crystal  symmetry  system  theory  result  measured
AlBN2  R3m  +0.8% biaxial strain in the (0001) plane  DFT-PBEsol  G_VRH 134.2 GPa; E_Hill 339.3 GPa; C11 398.5 GPa; C12 172.3 GPa; C13 96.39 GPa  -
zinc oxide  F-43m  +3% biaxial strain in the (111) plane  DFT-PBEsol  G_VRH 42.51 GPa; E_Hill 114.4 GPa; elastic strain energy 14.42 meV per atom; average in-plane stress (σ_xx + σ_yy)/2 (tensile > 0) 7.152 GPa; Poisson's ratio from the Hill-averaged bulk and shear moduli 0.345  unstrained ZnO (P63mc): Young's modulus = 127 GPa (ceramic, 298 K, extrapolated to zero porosity), Poisson's ratio = 0.345 (isotropic average of measured elastic constants); unstrained ZnO (wurtzite, P63mc): shear modulus = 46 GPa (single crystal, average computed from measured stiffnesses)
NaCl-type sodium iodide  -  -  DFT-PBEsol  G_VRH 9.10 GPa; E_Hill 23.18 GPa; C11 35.89 GPa; C12 7.57 GPa; C44 6.72 GPa; Poisson's ratio from the Hill-averaged bulk and shear moduli 0.273  shear modulus = 8.59 GPa (NaCl structure, polycrystal, 298 K, Voigt-Reuss-Hill average of single-crystal constants, from single-crystal elastic constants), Young's modulus = 21.85 GPa (NaCl structure, polycrystal, 298 K, Voigt-Reuss-Hill average of single-crystal constants, from single-crystal elastic constants), C11 = 29.31 GPa (single crystal, 293 K, ultrasonic), C12 = 8.8 GPa (295 K), C44 = 7.33 GPa (300 K), Poisson's ratio = 0.27 (cubic, polycrystal, 293 K)
K4SeS  P4/mmm  -  DFT-PBEsol  G_VRH 9.44 GPa; E_Hill 24.37 GPa; highest Γ-point phonon frequency of the simulation cell 169.5 cm-1; energy of mixing ΔE_mix (reference states: K2S and K2Se, both in space group Fm-3m) 3.068 meV per atom; Poisson's ratio from the Hill-averaged bulk and shear moduli 0.290; aggregate compressional wave velocity V_P 3.855 km/s  -
Nb6SnSb  Pm-3  -  DFT-PBEsol  G_VRH 68.31 GPa; E_Hill 182.3 GPa; highest Γ-point phonon frequency of the simulation cell 215.0 cm-1; Poisson's ratio from the Hill-averaged bulk and shear moduli 0.334; aggregate compressional wave velocity V_P 5.466 km/s; aggregate shear-wave velocity V_S 2.728 km/s  -
Ba2RuTaO6  Fm-3m  -  MACE-MPA-0 (machine-learned potential)  G_VRH 69.13 GPa; E_Hill 181.6 GPa; Poisson's ratio from the Hill-averaged bulk and shear moduli 0.314; aggregate compressional wave velocity V_P 5.700 km/s; aggregate shear-wave velocity V_S 2.970 km/s; θ_D from the mean sound velocity 412.2 K  -
SrGaSiH  P3m1  +2% biaxial strain in the (0001) plane  DFT-PBEsol  G_VRH 42.81 GPa; E_Hill 99.15 GPa; C11 135.5 GPa; C12 25.40 GPa; C13 21.40 GPa; C33 59.90 GPa  -
chalcopyrite lithium aluminum telluride  -  -  DFT-PBEsol  G_VRH 12.30 GPa; E_Hill 32.45 GPa; C11 41.37 GPa; C12 20.24 GPa; C13 26.39 GPa  -
TaNbC2  P-3m1  -  MACE-MPA-0 (machine-learned potential)  G_VRH 148.4 GPa; E_Hill 386.5 GPa; C11 490.4 GPa; C12 198.1 GPa; C13 241.4 GPa; C33 622.8 GPa  -
HfNbC2  P4/mmm  1 + 1 superlattice  PET-OMAD-S (machine-learned potential)  G_VRH 160.0 GPa; E_Hill 396.6 GPa; Poisson's ratio from the Hill-averaged bulk and shear moduli 0.239; aggregate compressional wave velocity V_P 6.639 km/s; aggregate shear-wave velocity V_S 3.885 km/s; θ_D from the mean sound velocity 567.1 K  -
CuAu-ordered GaAlN2  -  -  DFT-PBEsol  G_VRH 111.2 GPa; E_Hill 280.5 GPa; C11 383.4 GPa; C12 53.27 GPa; C13 153.7 GPa  -
Pb4Te3Se  Pm-3m  -  PET-OMAD-S (machine-learned potential)  G_VRH 20.59 GPa; E_Hill 53.60 GPa; Poisson's ratio from the Hill-averaged bulk and shear moduli 0.301; aggregate compressional wave velocity V_P 2.957 km/s; aggregate shear-wave velocity V_S 1.576 km/s; θ_D from the mean sound velocity 164.6 K  -
InAl2As2Sb  I-4m2  -  PET-OMAD-S (machine-learned potential)  G_VRH 28.92 GPa; E_Hill 74.13 GPa; C11 103.0 GPa; C12 23.19 GPa; C13 43.67 GPa; C33 82.01 GPa  -
Li4Cl3F  Pm-3m  -  DFT-PBEsol  G_VRH 26.20 GPa; E_Hill 64.25 GPa; highest Γ-point phonon frequency of the simulation cell 338.9 cm-1; Poisson's ratio from the Hill-averaged bulk and shear moduli 0.226; aggregate compressional wave velocity V_P 5.821 km/s; aggregate shear-wave velocity V_S 3.462 km/s  -
Sc2InN3  I4/mmm  -1.2% uniaxial strain along [001]  DFT-PBEsol  G_VRH 134.2 GPa; E_Hill 330.6 GPa; C11 392.3 GPa; C12 81.64 GPa; C13 129.9 GPa  -
B1 lithium bromide  -  at 10 GPa  DFT-PBEsol  G_VRH 38.17 GPa; E_Hill 96.61 GPa; C11 138.0 GPa; C12 33.95 GPa; C44 30.97 GPa  LiBr (Fm-3m) at ambient pressure: C11 = 39.4 GPa (300 K), C12 = 18.8 GPa (single crystal, 298 K); LiBr (NaCl structure, Fm-3m) at ambient pressure: Young's modulus = 37.67 GPa (polycrystal, 298 K, Voigt-Reuss-Hill average of single-crystal constants, from single-crystal elastic constants); LiBr (rock salt, Fm-3m) at ambient pressure: shear modulus = 15.06 GPa (295 K, Hill average of single-crystal elastic constants, ultrasonic pulse); LiBr (rocksalt, Fm-3m) at ambient pressure: C44 = 19.3 GPa
PtCoNiAl3  P4mm  -  SevenNet-0 (machine-learned potential)  G_VRH 26.77 GPa; E_Hill 76.29 GPa; C11 179.8 GPa; C12 163.9 GPa; C13 158.6 GPa; C33 203.7 GPa  -
AlIn3Sb4  P-43m  -  PET-OMAD-S (machine-learned potential)  G_VRH 21.80 GPa; E_Hill 55.73 GPa; highest Γ-point phonon frequency of the simulation cell 285.2 cm-1; energy of mixing ΔE_mix (reference states: AlSb and InSb, both in space group F-43m) 6.229 meV per atom; Poisson's ratio from the Hill-averaged bulk and shear moduli 0.278; Vickers hardness predicted by an empirical model 3.291 GPa  -
cubic boron phosphide  -  at 5 GPa  DFT-PBEsol  G_VRH 170.2 GPa; E_Hill 392.3 GPa; C11 369.0 GPa; C12 97.50 GPa; C44 198.1 GPa  BP (F-43m) at ambient pressure: shear modulus = 136 GPa, Young's modulus = 324 GPa, C12 = 83 GPa (single crystal, picosecond interferometry at room temperature), C44 = 190 GPa (single crystal, picosecond interferometry at room temperature); BP (cubic, F-43m) at ambient pressure: C11 = 315 GPa (single crystal, 298 K)
K2NaScF6  Fm-3m  on the lattice of K2NaAlF6  DFT-PBEsol  G_VRH 36.48 GPa; E_Hill 95.45 GPa; C11 173.1 GPa; C12 38.00 GPa; C44 23.52 GPa  -
rock-salt CaS  Fm-3m  -  DFT-PBEsol  G_VRH 42.14 GPa; E_Hill 103.0 GPa; C11 139.2 GPa; C12 23.13 GPa; C44 33.95 GPa  -
Hf2CuAl  Fm-3m  -  PET-MAD-S 1.6 (machine-learned potential)  G_VRH 22.79 GPa; E_Hill 64.23 GPa; C11 175.8 GPa; C12 65.51 GPa; C13 112.8 GPa; C33 127.3 GPa  -
α-Ti  P63/mmc  at 15 GPa  PET-OMAD-S (machine-learned potential)  G_VRH 26.53 GPa; E_Hill 75.32 GPa; C11 185.8 GPa; C12 162.2 GPa; C13 111.4 GPa; C33 260.6 GPa  Ti (hcp alpha, P63/mmc) at ambient pressure: C12 = 92 GPa (single crystal, ultrasonic); Ti (hcp, P63/mmc) at ambient pressure: Young's modulus = 116 GPa, C11 = 162.4 GPa (single crystal, 298 K), C13 = 69 GPa (single crystal, 298 K), C33 = 180.7 GPa (single crystal, 298 K); Ti (α (hcp), P63/mmc) at ambient pressure: shear modulus = 45.6 GPa (293 K)
GaBP2  P3m1  -  SevenNet-l3i5 (machine-learned potential)  G_VRH 44.39 GPa; E_Hill 115.2 GPa; C11 131.6 GPa; C12 69.41 GPa; C13 57.89 GPa; C33 242.6 GPa  -
rutile germanium dioxide  -  -1.5% biaxial strain in the (001) plane  DFT-PBEsol  G_VRH 137.5 GPa; E_Hill 350.4 GPa; C11 329.3 GPa; C12 215.7 GPa; C13 184.9 GPa  unstrained GeO2 (P42/mnm): C11 = 337.2 GPa (single crystal, ultrasonics), C12 = 188.2 GPa (single crystal, ultrasonics), C13 = 187.4 GPa (single crystal, ultrasonics); unstrained GeO2 (rutile, P42/mnm): shear modulus = 150.9 GPa (293 K, Hill average of single-crystal elastic constants, ultrasonic pulse); unstrained GeO2 (tetragonal, P42/mnm): Young's modulus = 378 GPa (isotropic average)
baddeleyite-type hafnium oxide  -  -  PET-OMAD-S (machine-learned potential)  G_VRH 99.71 GPa; E_Hill 255.2 GPa; Poisson's ratio from the Hill-averaged bulk and shear moduli 0.280; aggregate compressional wave velocity V_P 5.628 km/s; aggregate shear-wave velocity V_S 3.113 km/s; θ_D from the mean sound velocity 459.9 K  shear modulus = 109.2 GPa (powder, sonic resonance at room temperature), Young's modulus = 240 GPa (monoclinic, 298 K), Debye temperature = 484 K (polycrystal, from elastic constants, from sonic-resonance elastic moduli); HfO2 (phase not stated): Poisson's ratio = 0.2
HgZnSe2  P3m1  -  DFT (LDA)  G_VRH 20.06 GPa; E_Hill 54.29 GPa; C11 84.27 GPa; C12 48.56 GPa; C13 44.31 GPa; C33 116.8 GPa  -
CaAl2Si2-type BaMg2As2  P-3m1  -  DFT-PBEsol  G_VRH 34.97 GPa; E_Hill 84.77 GPa; C11 92.91 GPa; C12 27.55 GPa; C13 27.31 GPa  -
Pb2NH  R-3m  -  PET-OMAD-S (machine-learned potential)  G_VRH 45.00 GPa; E_Hill 105.2 GPa; C11 104.7 GPa; C12 24.95 GPa; C13 23.63 GPa; C33 123.3 GPa  -
LaScInN3  I4mm  -  DFT-PBEsol  G_VRH 66.24 GPa; E_Hill 171.3 GPa; C11 280.1 GPa; C12 54.75 GPa; C13 98.80 GPa  -
Al3BN4  P-43m  -  PET-OMAD-S (machine-learned potential)  G_VRH 159.2 GPa; E_Hill 385.8 GPa; highest Γ-point phonon frequency of the simulation cell 773.4 cm-1; energy of mixing ΔE_mix (reference states: BN and AlN, both in space group F-43m) 212.6 meV per atom; Poisson's ratio from the Hill-averaged bulk and shear moduli 0.211; Vickers hardness predicted by an empirical model 24.04 GPa  -
cubic perovskite rubidium zinc fluoride  -  -  PET-OMAD-S (machine-learned potential)  G_VRH 37.94 GPa; E_Hill 97.91 GPa; C11 127.4 GPa; C12 53.04 GPa; C44 38.45 GPa; Poisson's ratio from the Hill-averaged bulk and shear moduli 0.290  -